Compound & Symmetry & System & Functional & Average volume per atom [Å3/atom] & measured \\
\hline
MnP-type PtSi & - & - & MACE-MPA-0 (machine-learned potential) & 15.2 & volume = 14.79 Å³/atom (diffraction) \\
Co₆AgIr & P3̄m1 & m/n superlattice, m = 2, n = 2 & PET-OMat-S (machine-learned potential) & 12.3 & - \\
In2PSb & R3m & - & GGA-PBEsol & 29.9 & - \\
TiAl & P3̄m1 & m/n superlattice, m = 2, n = 2 & GGA-PBEsol & 16.4 & - \\
Zn₂TeS & P4̄m2 & - & PET-OMAD-S+D3(BJ) (machine-learned potential) & 22.6 & - \\
Pb₂CGe & P6₃mc & - & GGA-PBE & 25.7 & - \\
Ta₂NbCrP₄ & Pmm2 & m/n superlattice, m = 1, n = 1 & PET-OMat-S (machine-learned potential) & 15.2 & - \\
NiPt₂ & Fm3̄m & - & GGA-PBEsol & 15.2 & - \\
ScInAlN₃ & Imm2 & - & GGA-PBE & 11.1 & - \\
Be₂Fe₂CoNiSi₂ & P4̄m2 & m/n superlattice, m = 2, n = 2 & SevenNet-0 (machine-learned potential) & 9.7 & - \\
CoPtNi & P3m1 & - & EAM (force field) & 12.2 & - \\
NaLiNb₂O₆ & R3 & m/n superlattice, m = 1, n = 1 & GGA-PBE & 11.8 & - \\
AgCuAl & I4mm & - & MACE-MPA-0 (machine-learned potential) & 14.7 & - \\
PbGeC₂ & P6₃mc & - & PBE+D3(BJ) & 15.4 & - \\
SrMnO3 & P63/mmc & - & MACE-MPA-0 (machine-learned potential) & 12.9 & - \\
HfZr₂MoC₂N₂ & Pm & m/n superlattice, m = 2, n = 2 & GGA-PBEsol & 12.1 & - \\
TiRuRhCo & Pmmm & - & GGA-PBEsol & 12.8 & - \\
PdIrCo2Si4 & Pm & 1 + 1 superlattice & GGA-PBE & 13.2 & - \\
HfZrNb2S8 & P2/m & - & PBE+D3(BJ) & 19.7 & - \\
Pb₂Sn₂TeSSe₂ & P4/mmm & m/n superlattice, m = 1, n = 1 & GGA-PBEsol & 28.0 & - \\
V₄C₂AsP & P6̄m2 & m/n superlattice, m = 1, n = 1 & r²SCAN & 11.4 & - \\
InAlPSb & P3m1 & - & MACE-MPA-0 (machine-learned potential) & 27.5 & - \\
CdZnSeS & Pmm2 & m/n superlattice, m = 3, n = 3 & GGA-PBE & 24.7 & - \\
TiSiGe₂ & P4̄m2 & m/n superlattice, m = 3, n = 3 & MACE-MPA-0 (machine-learned potential) & 23.9 & - \\